[r2SCAN+D3(BJ)] Hf2TiSe4Te2 (space group P3m1), +4.5% shear strain between [11-20] and [0001]: lowest zone-center optical phonon frequency (negative if imaginary) = 12.78 cm^-1
[r²SCAN] Li2TiF6 (space group P-31m): cell volume per atom = 10.0 Å3/atom; vs experimental value: Li2TiF6 (P42/mnm): volume = 10.64 Å³/atom (diffraction)
[HSE06] BaCdGe (space group P6_3/mmc, hexagonal), in the BaAuGe lattice: electronic density of states near the Fermi level (within about 0.2 eV) = 0.219 states/eV per atom
[M06-SX] Ga5AlP4As2 (space group P3m1, trigonal), uniaxially strained by +1% along [11-20]: computed bandgap = 1.15 eV
[LDA] Ca2AuAs (space group Fm-3m, cubic): cell volume per atom = 21.8 Å3/atom
[r2SCAN+D3(BJ)] ordered InSe0.25S0.75 (space group Cm, monoclinic) (remark: without LO-TO splitting): top zone-centre optical mode = 310 cm^-1
[r²SCAN] Ag2YBiTe4 (space group P2/m), on the lattice of Na2YBiTe4: mean nearest-neighbour distance = 3.170 Å, average nearest-neighbor distance at the 6-coordinate Ag site = 3.192 Å
[LDA] BaCdGa (space group P63/mmc) (remark: doubtful: it includes the strain energy of another functional's geometry): enthalpy of formation = -0.32 eV atom⁻¹